According to PBE+U, CsMn4O5F (P-4m2) has a lattice constant a of 4.122 Å and a lattice constant c of 8.743 Å. At the HSE06+D3 level, AsOF (Cc) (+3% biaxial strain in the (100) plane) shows a lattice constant a of 4.609 Å, a lattice constant b of 10.15 Å, a lattice constant c of 4.728 Å, a density of 3.304 g/cm³, a mean distance to the nearest neighbour of 1.773 Å and a shortest distance from F to its first shell of neighbours of 1.778 Å. At the PBEsol level, Fe$_3$CoPt$_4$ (C2/m) shows a lattice constant a of 8.329 Å, a lattice constant b of 3.787 Å, a lattice constant c of 7.576 Å, a density of 15.71 g/cm³, a mean distance to the nearest neighbour of 2.640 Å and a β of the conventional cell of 117.1 °. At the PBEsol level, Li2HCl (R-3m) (+3% biaxial strain in the (0001) plane) shows a lattice constant a of 3.434 Å, a lattice constant c of 15.79 Å, a density of 1.555 g/cm³, a mean distance to the nearest neighbour of 2.338 Å, a shortest distance from Li to its first shell of neighbours of 2.293 Å and a longest distance from Li to its first shell of neighbours of 2.474 Å. According to r2SCAN, Ga$_3$In$_4$As$_4$Sb$_3$ (R3m) has a lattice constant a of 4.329 Å, a lattice constant c of 74.17 Å, a density of 5.519 g/cm³, a mean distance to the nearest neighbour of 2.567 Å, a shortest distance from In to its first shell of neighbours of 2.645 Å and a longest distance from In to its first shell of neighbours of 2.838 Å. According to r2SCAN, W$_2$MoSiC$_4$ (P3m1) has a lattice constant a of 3.117 Å, a lattice constant c of 22.98 Å, a density of 9.271 g/cm³, a mean distance to the nearest neighbour of 1.965 Å, a shortest distance from Si to its first shell of neighbours of 1.886 Å and a longest distance from Si to its first shell of neighbours of 1.937 Å. As measured, unstrained NaTaF6 (Fm-3m) has a = 8.28 Å (powder X-ray diffraction). At the HSE06 level, NaTaF$_6$ (Fm$\bar{3}$m) (+3% isotropic strain within the (111) plane) shows a lattice constant a of 8.472 Å, a density of 3.484 g/cm³, a mean distance to the nearest neighbour of 1.960 Å, a shortest distance from Ta to its first shell of neighbours of 1.907 Å, a longest distance from Ta to its first shell of neighbours of 1.907 Å and a strain normal to the (111) plane of -4.037 %. According to PBEsol, MnSb4Se7 (C2/m) (spins parallel) has a lattice constant a of 13.08 Å, a lattice constant b of 3.991 Å, a lattice constant c of 12.09 Å, a density of 5.968 g/cm³ and a mean distance to the nearest neighbour of 2.689 Å. At the r2SCAN level, Hf3Ti3CoSeS (P-6) (-0.8% biaxial strain in the (0001) plane) shows a lattice constant a of 6.976 Å, a lattice constant c of 3.454 Å, a density of 9.685 g/cm³, a mean distance to the nearest neighbour of 2.565 Å, a shortest distance from Se to its first shell of neighbours of 2.711 Å and a longest distance from Se to its first shell of neighbours of 2.773 Å. When ZrPdSi (Pnma) is measured, a = 6.59, b = 3.89, c = 7.57 Å (quoted from experiment, on the paper's own axes). At the r2SCAN level, ZrPdSi (Pnma) (+1.5% isotropic strain within the (001) plane) shows a lattice constant a of 6.734 Å, a lattice constant b of 3.958 Å, a lattice constant c of 7.535 Å, a density of 7.464 g/cm³, a mean distance to the nearest neighbour of 2.595 Å and a shortest distance from Zr to its first shell of neighbours of 2.792 Å. According to r2SCAN, Ca2Ir2Al (Immm) has a lattice constant a of 3.962 Å, a lattice constant b of 5.702 Å, a lattice constant c of 9.072 Å, a density of 7.966 g/cm³ and a mean distance to the nearest neighbour of 2.712 Å. Experiment gives K2Ga2As3 (P21/c) a = 13.782, b = 6.739, c = 15.644 Å (diffraction structure determination, on the paper's own axes). According to HSE06, K$_2$Ga$_2$As$_3$ (P2$_1$/c) (uniaxial strain ε = +0.75% along [100]) has a lattice constant a of 13.95 Å, a lattice constant b of 6.776 Å, a lattice constant c of 15.76 Å, a density of 3.946 g/cm³, a mean distance to the nearest neighbour of 2.702 Å and a shortest distance from K to its first shell of neighbours of 3.168 Å. According to r2SCAN+rVV10, PtZrSe$_3$Te (Pm) (uniaxial strain ε = +1.5% along [001]) has a lattice constant a of 6.127 Å, a lattice constant b of 3.781 Å, a lattice constant c of 6.365 Å, a density of 7.330 g/cm³, a mean distance to the nearest neighbour of 2.587 Å and a shortest distance from Pt to its first shell of neighbours of 2.530 Å. According to r2SCAN, Ag$_4$PtCu$_3$ (C2/m) has a lattice constant a of 9.379 Å, a lattice constant b of 5.597 Å, a lattice constant c of 5.544 Å, a density of 11.31 g/cm³, a mean distance to the nearest neighbour of 2.731 Å and a β of the conventional cell of 124.4 °. At the r2SCAN+rVV10 level, SnPt$_3$S$_8$ (C2/m) (-1.2% isotropic strain within the (100) plane) shows a lattice constant a of 22.87 Å, a lattice constant b of 3.535 Å, a lattice constant c of 6.114 Å, a density of 6.690 g/cm³, a mean distance to the nearest neighbour of 2.399 Å and a shortest distance from Pt to its first shell of neighbours of 2.382 Å. According to PBEsol, CoAl6 (R-3m) (no spin) has a lattice constant a of 2.810 Å, a lattice constant c of 45.88 Å, a density of 3.506 g/cm³ and a mean distance to the nearest neighbour of 2.642 Å. Measurements on In2Si2O7 (C2/m) find a = 6.626, b = 8.604, c = 4.707 Å (single crystal, 300 K, single-crystal X-ray diffraction, on the paper's own axes). Measurements on unstrained In2Si2O7 (C2/m) find a density of 5112 kg/m³. At the HSE06 level, In$_2$Si$_2$O$_7$ (C2/m) (-3% isotropic strain within the (010) plane) shows a lattice constant a of 6.439 Å, a lattice constant b of 8.942 Å, a lattice constant c of 4.576 Å, a density of 5.144 g/cm³, a mean distance to the nearest neighbour of 1.707 Å and a shortest distance from Si to its first shell of neighbours of 1.594 Å. According to HSE06, Ag4Cl2IBr (I-4) has a lattice constant a of 6.229 Å, a lattice constant c of 12.59 Å, a density of 4.824 g/cm³ and a mean distance to the nearest neighbour of 2.672 Å. According to r2SCAN, AuZn$_5$ (P2$_1$/m) (-2.25% isotropic strain within the (010) plane) has a lattice constant a of 3.729 Å, a lattice constant b of 8.188 Å, a lattice constant c of 5.800 Å, a density of 9.881 g/cm³, a mean distance to the nearest neighbour of 2.592 Å and a shortest distance from Zn to its first shell of neighbours of 2.555 Å. At the r2SCAN level, Ni$_2$FeTaO$_6$ (R3) shows a lattice constant a of 5.063 Å, a lattice constant c of 13.99 Å, a density of 7.219 g/cm³ and a mean distance to the nearest neighbour of 1.944 Å. In experiments on C4H4GaI3N2 (P-1), a = 7.149, b = 9.399, c = 9.517 Å (single crystal, 123 K, single-crystal X-ray diffraction, on the paper's own axes). At the r2SCAN+D3(BJ) level, C$_4$H$_4$GaI$_3$N$_2$ (P$\bar{1}$) shows a lattice constant a of 7.199 Å, a lattice constant b of 9.360 Å, a lattice constant c of 9.433 Å, a density of 3.231 g/cm³ and a mean distance to the nearest neighbour of 1.495 Å. At the r2SCAN level, Hf$_3$RuRh$_2$ (P4/mmm) shows a lattice constant a of 3.261 Å, a lattice constant c of 9.587 Å, a density of 13.72 g/cm³, a mean distance to the nearest neighbour of 2.802 Å, a shortest distance from Ru to its first shell of neighbours of 2.804 Å and a longest distance from Ru to its first shell of neighbours of 2.804 Å. Experimentally, Y6FeSb2 (P-62m) has a = 8.158, c = 4.193 Å (diffraction). According to PBEsol, Y$_6$FeSb$_2$ (P$\bar{6}$2m) has a lattice constant a of 8.118 Å, a lattice constant c of 4.079 Å, a density of 5.940 g/cm³ and a mean distance to the nearest neighbour of 3.018 Å. At the HSE06+D3 level, C$_{18}$H$_{12}$Br$_4$ (P$\bar{1}$) (+2.4% isotropic strain within the (001) plane) shows a lattice constant a of 7.508 Å, a lattice constant b of 7.717 Å, a lattice constant c of 8.954 Å, a density of 1.960 g/cm³, a mean distance to the nearest neighbour of 1.233 Å and a shortest distance from H to its first shell of neighbours of 1.081 Å. In the lab, C6H5ClN2O2 (Pc) shows a = 11.272, b = 3.802, c = 17.016 Å (single crystal, 293 K, single-crystal diffraction, on the paper's own axes). According to rVV10, C$_6$H$_5$ClN$_2$O$_2$ (Pc) (pressure: 2 GPa) has a lattice constant a of 10.59 Å, a lattice constant b of 3.473 Å, a lattice constant c of 16.66 Å, a density of 1.879 g/cm³, a mean distance to the nearest neighbour of 1.202 Å and a shortest distance from O to its first shell of neighbours of 1.257 Å. At the r2SCAN level, BaAg$_2$AlSe$_4$ (I$\bar{4}$2m) shows a lattice constant a of 7.129 Å, a lattice constant c of 8.200 Å, a density of 5.546 g/cm³ and a mean distance to the nearest neighbour of 2.581 Å. At the r2SCAN level, Sr$_{12}$Si$_3$GeO$_4$ (Pm) (uniaxial strain ε = +1.5% along [001]) shows a lattice constant a of 7.103 Å, a lattice constant b of 10.09 Å, a lattice constant c of 7.263 Å, a density of 4.057 g/cm³, a mean distance to the nearest neighbour of 2.692 Å and a shortest distance from Sr to its first shell of neighbours of 2.560 Å. In experiments on unstrained BaNiO3 (P63mc), a = 5.631, c = 4.808 Å (diffraction). According to PBEsol, hexagonal barium nickelate (P63mc) (+0.75% biaxial strain in the (0001) plane) has a lattice constant a of 5.649 Å, a lattice constant c of 4.780 Å, a density of 6.134 g/cm³, a mean distance to the nearest neighbour of 2.063 Å, a shortest distance from Ni to its first shell of neighbours of 1.870 Å and a longest distance from Ni to its first shell of neighbours of 1.873 Å. At the r2SCAN+D3(BJ) level, PtN$_2$O$_2$ (R$\bar{3}$m) (uniaxial strain ε = -1.2% along [1$\bar{1}$00]) shows a lattice constant a of 3.119 Å, a density of 6.328 g/cm³, a mean distance to the nearest neighbour of 1.661 Å, a shortest distance from Pt to its first shell of neighbours of 2.030 Å, a longest distance from Pt to its first shell of neighbours of 2.037 Å and a mean transverse strain of 0.382 %. According to r2SCAN, Tl$_4$Se$_5$Te (I4/m) (pressure: 1.5 GPa) has a lattice constant a of 9.593 Å, a lattice constant c of 5.896 Å, a density of 8.201 g/cm³, a mean distance to the nearest neighbour of 2.899 Å, a shortest distance from Tl to its first shell of neighbours of 2.958 Å and a longest distance from Tl to its first shell of neighbours of 3.133 Å. As measured, LaNi (Cmcm) has a = 3.907, b = 10.81, c = 4.396 Å (on the paper's own axes). According to r2SCAN, LaNi (Cmcm) has a lattice constant a of 3.823 Å, a lattice constant b of 11.01 Å, a lattice constant c of 4.323 Å, a density of 7.216 g/cm³, a mean distance to the nearest neighbour of 2.827 Å and a shortest distance from La to its first shell of neighbours of 2.959 Å. According to HSE06+D3, InGaO$_3$ (Cmc2$_1$) (+1% isotropic strain within the (010) plane) has a lattice constant a of 3.281 Å, a lattice constant b of 15.04 Å, a lattice constant c of 5.209 Å, a density of 6.007 g/cm³, a mean distance to the nearest neighbour of 1.910 Å and a shortest distance from In to its first shell of neighbours of 2.120 Å.